* η2-AlCu (C2/m), +1% biaxial strain in the (001) plane: EAM (force field) cell volume per atom 13.6 A^3/atom [experiment: unstrained AlCu (C2/m): volume 14.03 Å³/atom (diffraction)]